Calculated properties

- Hf2Ti2SnS10 (C2/m), at 2 GPa: r2SCAN+D3(BJ) lattice constant a 21.57 Å, lattice constant b 3.520 Å, lattice constant c 8.297 Å, density 4.894 g/cm³, mean distance to the nearest neighbour 2.452 Å, shortest distance from Sn to its first shell of neighbours 2.515 Å
- L10 VRh: SCAN+rVV10 density of states within about 0.2 eV of the Fermi level 1.011 states/eV per atom, mean Fermi velocity 4.563 10⁵ m/s
- Pd3Cu2 (R-3m, no. 166): MACE-MPA-0 (machine-learned potential) shear modulus (Hill average) 52.51 GPa, Young's modulus (Hill average) 140.3 GPa, elastic constant C11 230.0 GPa, elastic constant C12 106.9 GPa, elastic constant C13 90.70 GPa, elastic constant C33 250.0 GPa
- PbMn2SeTe2 (P3m1, no. 156): LDA (remark: not the ground state) density of states within about 0.2 eV of the Fermi level 0.393 states/eV per atom, spin polarisation near the Fermi level -66.12 %, largest spin moment on one atom 4.541 μB
- CrGa (I41/amd): PBEsol+DMFT (remark: not the ground state) largest lasting moment of a d shell in the paramagnet 2.608 μB, largest instantaneous moment of a d shell 3.136 μB
- Rb3KCu2Sb2 (Pm, no. 6), -3.6% strain applied along the [100] axis: PBEsol mean electron mass 0.44 electron masses
- B5P2As2Sb (R3m, no. 160): LDA volume 13.5 Å³ per atom
- Nb3Te2 (I4/mmm, no. 139), +1.5% uniaxial deformation along [110], cell otherwise fixed: LDA density of states within about 0.2 eV of the Fermi level 0.517 states/eV per atom
- hexagonal WC, -0.75% isotropic strain within the (11-20) plane: r2SCAN volume 10.3 Å³ per atom [experimental value: unstrained WC (P-6m2): volume = 10.38 Å³/atom (diffraction)]
- Pd5PbP (P4/mmm): PBEsol elastic constant C33 240.3 GPa, elastic constant C44 35.97 GPa, Poisson's ratio (Hill average) 0.372, longitudinal speed of sound in a polycrystal 4.472 km/s, transverse speed of sound in a polycrystal 2.016 km/s, elastic Debye temperature 270.1 K
- V2CoNiSi2 (P-4m2, no. 115), +0.5% isotropic strain within the (001) plane: mBEEF theoretical band gap 0.00 eV
- Nb2Co2GaBi (I-42d, no. 122): r2SCAN elastic constant C33 292.2 GPa, elastic constant C44 72.63 GPa, Poisson's ratio (Hill average) 0.283, longitudinal speed of sound in a polycrystal 5.364 km/s, transverse speed of sound in a polycrystal 2.953 km/s, elastic Debye temperature 381.6 K
- AlGaSSe2 (Pmm2, no. 25): r2SCAN volume 27.4 Å³ per atom
- RuRhCo (Pmm2, no. 25): LDA (VWN) net moment 0.52 μB per atom
- Ca4Bi2O (I4/mmm), +3.6% shear strain between [001] and [100]: PBEsol mean electron mass 0.20 electron masses
- HfZrNiCo (F-43m, no. 216), in the HfZrRuCo lattice: PBEsol net moment 0.09 μB per atom